Calculated properties

LuAuGe (lutetium gold germanide) (space group #186); PET-OMAD-S (machine-learned potential); volume 19.5 Å3/atom; vs experiment: volume = 19.68 Å³/atom (diffraction)
ordered PbS0.25Te0.75 (space group #12), under uniaxial strain of -1.5% in the [010] direction; DFT (r2SCAN); volume 32.4 Å3/atom
Ni2CrS4 (nickel chromium sulfide) (space group #121); vdW-DF-cx; volume 17.5 Å3/atom
Al5GaN4P2 (space group #156); DFT (r2SCAN); volume 13.3 Å3/atom
Cd4Mg2Se3STe2 (space group #1); PET-OMAD-S (machine-learned potential); volume 28.9 Å3/atom
TaCo2Al (space group P4/mmm); DFT (PBEsol); volume 12.5 Å3/atom
Al3GaN2P2 (space group #156); DFT (LDA); volume 14.9 Å3/atom
Cs5H3F2 (space group #12), -1.2% (001) biaxial strain; r2SCAN+D4; volume 28.9 Å3/atom
Ga2In2TeS3Se2 (space group P1); hybrid DFT (HSE06); volume 27.7 Å3/atom
NbRh5 intermetallic (space group #65); r2SCAN+SOC; volume 14.3 Å3/atom
ScNbO4 (space group C2/m); DFT (PBEsol); volume 13.6 Å3/atom
Ru3Ni intermetallic (space group #187); DFT (PBEsol); volume 12.7 Å3/atom
SnSe2 (space group Pbcn); hybrid DFT (HSE06); volume 26.2 Å3/atom; vs experiment: SnSe2 (P-3m1): volume = 25.73 Å³/atom (diffraction)
GaAlB2Sb4 (space group Pmm2); DFT (LDA); volume 22.5 Å3/atom
Ni2PdSn intermetallic (space group #194); BEEF-vdW; volume 15.2 Å3/atom
NaTl3Br4 (space group Cmmm); MS1; volume 35.6 Å3/atom
Li2TlAsS4 (space group I-42m); OFR2; volume 21.8 Å3/atom
hexagonal Al4SiC4, under uniaxial strain of +1% in the [1-100] direction; PBE0; volume 11.2 Å3/atom; vs experiment: unstrained Al4SiC4 (P63mc): volume = 11.20 Å³/atom (298 K, diffraction)
CdAlB4 (cadmium aluminum boride) (space group #71); DFT (PBEsol); volume 9.7 Å3/atom
LaYV2O8 (space group I-4m2); DFT (r2SCAN); volume 14.2 Å3/atom
SnTi4GeAs2Te4 (space group #121), external pressure of 1.5 GPa; r2SCAN+D3(BJ); volume 19.8 Å3/atom
ordered Sn0.2Ge0.2Si0.6 (space group #160); DFT (PBEsol); volume 23.2 Å3/atom
SrAgPd2Ga (space group I-4m2); r2SCAN+rVV10; volume 20.8 Å3/atom
Ti4TaCo3 intermetallic (space group #123), under uniaxial strain of -0.8% in the [110] direction; DFT (PBEsol); volume 13.7 Å3/atom